Fe2Sn (P63/mmc): calculated and measured properties

### Volume
| source | value | notes |
|---|---|---|
| MACE-MPA-0 (machine-learned potential) | 14.77 Å³/atom | calculated |
| DFT (PBEsol) | 14.02 Å³/atom | calculated |
| expt. | 13.45 Å³/atom | diffraction |

### Lattice constant a
| source | value | notes |
|---|---|---|
| DFT (PBEsol) | 4.336 Å | calculated |
| expt. | 4.224 Å | diffraction |

### Lattice constant c
| source | value | notes |
|---|---|---|
| DFT (PBEsol) | 5.167 Å | calculated |
| expt. | 5.222 Å | diffraction |